| Compound | Space group | Case | Functional | Remark | Result | measured |
|---|---|---|---|---|---|---|
| orthorhombic MoO$_3$ | - | - | optB88-vdW | - | volume 12.8 Å³/atom | volume 12.69 Å³/atom (diffraction) |
| Mo$_3$Se$_4$ | No. 166 | - | PET-OMat-S (machine-learned potential) | doubtful: it includes the strain energy of another functional's geometry | formation energy -0.15 eV/atom | - |
| Ni$_3$Zr$_3$Sb$_4$ | No. 220 | Sb-site Sn, with 12.5% tin | revTPSS | - | calculated gap between filled and empty levels 0.000 eV | - |
| RuTiGe | - | (001) film, roughly 12 angstroms thick, using the ordered phase's crystallographic axes | LDA | - | density of states within about 0.2 eV of the Fermi level 0.471 states/eV per atom | - |